DFT results

r²SCAN gives Zn_{Al} (next to 8 Al and 4 W) in tetragonal NbWAl6 intermetallic (space group P4/mmm, tetragonal) (4.17% Zn doping) a density of states within about 0.4 eV of the Fermi level of 0.312 states/eV per atom.
GGA-PBEsol predicts that a two-dimensional crystal of carbon (C) (remark: doubtful) has a work function of 4.31 eV.
As measured, undoped MoSe2 (2H, P63/mmc) has a band gap of 1.14 eV (single crystal, 300 K, photoluminescence). LDA gives a neutral Mo vacancy in 2H-MoSe2 (space group P63/mmc) (24-atom cell) a calculated widest gap near the Fermi level of 0.209 eV and a calculated gap between filled and empty levels of 0.000 eV.
HSE gives the (010) surface of orthorhombic Al5P2As2Sb (space group Imm2, orthorhombic) (slab thickness = 4.0 Å) an electron affinity of 3.32 eV.
GGA-PBEsol predicts that the (100) surface of InGaP2 (space group Pmn21) (6.0 Å film) has a mean distance to the nearest neighbour of 2.385 Å, a distance between the film's outermost nuclei of 4.589 Å and a shortest distance between two atoms of 2.313 Å.
GGA-PBE predicts that orthorhombic TiTaSi4 (titanium tantalum silicide) (space group Amm2, orthorhombic) has a volume of 14.7 Å³/atom.
GGA-PBEsol predicts that the (11-20) surface of rhombohedral LiCuHBr (space group R3m, rhombohedral) (slab thickness = 7.5 Å) (remark: doubtful: it includes the strain energy of another functional's geometry) has a surface energy of 0.20 J/m2.
LDA predicts that Co2Ni2Cu (space group R-3m) has a magnetic moment of 0.85 μB/atom.
PET-MAD-S 1.6 (machine-learned potential) gives hexagonal Hf3Rh3SiGe2 (space group P-6, hexagonal) (remark: doubtful: the cell and its end members may not have kept one structure) an energy of mixing from HfRhGe and HfRhSi in the P-62m structure of -2.398 meV/atom.
GGA-PBE gives hexagonal MnCoAs (manganese cobalt arsenide) (space group P-62m, hexagonal) a magnetic moment of 1.05 μB/atom.
GGA-PBEsol predicts that a neutral B vacancy in BP (space group Imm2) (under -1.2% of biaxial strain in the (110) plane, 32-atom cell, B-rich) has a formation energy of 3.89 eV.
GGA-PBEsol gives the (110) surface of tetragonal TaAl intermetallic (space group P4/mmm, tetragonal) (slab thickness = 11.9 Å) a work function of 4.23 eV.